| formula | symmetry | lab value | theory | result |
|---|---|---|---|---|
| sodium vanadium sulfide (NaV₂S₄) | C2/m | - | PBEsol | ΔE_f -1.06 eV per atom |
| C15 CaRh₂ | - | - | r2SCAN+rVV10, harmonic | lowest zone-centre optical mode frequency calculated with r2SCAN (negative if imaginary) 98 cm⁻¹; highest zone-centre mode frequency from r²SCAN, neglecting LO–TO splitting 267 cm⁻¹; ω_min at cell-doubling q-points (r2SCAN, negative if imaginary) 70 cm⁻¹; largest-magnitude imaginary frequency in the r2SCAN phonon spectrum (shown as negative, 0 if none) 0 cm⁻¹; highest phonon frequency calculated with r2SCAN 267 cm⁻¹; ⟨ω_ph⟩ (r2SCAN) 152 cm⁻¹ |
| LiBe₄ intermetallic | P-3m1 | - | PBEsol | magnetic moment per atom 0.00 μB per atom |
| pyrite-type RhTe₂ | - | band gap 0 eV (a metal, no gap) | r²SCAN | calculated energy band gap 0.00 eV |